Calculated properties

With PBEsol, we obtain for Co$_{3}$SiAl$_{2}$ in No. 123 a calculated band gap of 0.00 eV. Calculations on Ti6Sn2O in Fm-3m with HSE06 yield a calculated band gap of 0.00 eV. Calculations on Li2MgCl4 in Cmmm with BLYP yield a calculated band gap of 5.97 eV. Calculations on ZnGa$_{2}$SiN$_{4}$ in No. 121 (lattice parameters set to ZnGa$_{2}$GeN$_{4}$ values) with DD-r²SCANH+SOC yield a calculated band gap of 4.08 eV. Calculations on Rb$_{2}$Li$_{2}$PtO$_{4}$ in No. 12 with LDA yield a calculated band gap of 1.01 eV. With DSH, we obtain for Mg$_{2}$CdZnO$_{4}$ in No. 111 a calculated band gap of 4.39 eV. Calculations on Sr$_{2}$LuAgF$_{8}$ in No. 139 with HSE06 yield a calculated band gap of 5.32 eV. Calculations on Mg$_{2}$ZnS$_{3}$ in No. 193 with HSE06 yield a calculated band gap of 3.30 eV. With PBEsol, we obtain for wurtzite ZnTe a calculated band gap of 1.27 eV. In the lab, ZnTe (P63mc) shows a band gap of 2.3 eV (nanostructure, micro-photoluminescence of single nanowires at room temperature). With PBEsol, we obtain for Ca$_{3}$Ga$_{2}$As$_{4}$ in No. 15 a calculated band gap of 0.49 eV. Calculations on Sc$_{2}$SbTe in No. 187 (lattice parameters set to Sc$_{2}$SbSe values) with PBEsol yield a calculated band gap of 0.00 eV. With N12, we obtain for LiNbOsGe in No. 216 a calculated band gap of 0.30 eV. Calculations on Cs$_{2}$KAlH$_{6}$ in No. 225 with r²SCAN yield a calculated band gap of 3.51 eV. With GW (G0W0@r²SCAN), we obtain for LaOBr in P4/nmm a calculated band gap of 6.90 eV. In the lab, LaOBr (P4/nmm) shows a band gap of 5.35 eV (powder, diffuse reflectance). With TM, we obtain for Hf₂CuB₂ in Cmmm a calculated band gap of 0.00 eV. With B1WC, we obtain for Ba$_{2}$CN$_{2}$F$_{2}$ in No. 164 a calculated band gap of 4.92 eV. Calculations on Fe8Ga in I4/mmm with r²SCAN yield a calculated band gap of 0.00 eV. Calculations on Rb$_{3}$RhH$_{6}$ in No. 225 with optB86b-vdW yield a calculated band gap of 2.96 eV. Calculations on skutterudite CoSb$_{3}$ (at a pressure of 1.5 GPa) with HSE06 yield a calculated band gap of 0.70 eV. As measured, CoSb3 (skutterudite, Im-3) at ambient pressure has a band gap of 0.04 eV (single crystal, Shubnikov-de Haas). Calculations on NiAs-type BaO (+2% (10-10) biaxial strain) with HSE06 yield a calculated band gap of 3.77 eV. When unstrained BaO (Fm-3m) is measured, the band gap is 4.2 eV (single crystal). With PBEsol, we obtain for WRu2Cu in P4/mmm a calculated band gap of 0.00 eV. With RS-DDH, we obtain for RbHS in No. 63 a calculated band gap of 5.67 eV. Calculations on Ga$_{3}$SbN$_{2}$ in No. 36 with WC yield a calculated band gap of 0.67 eV. With HSE12s, we obtain for RbKSe in No. 62 a calculated band gap of 2.86 eV.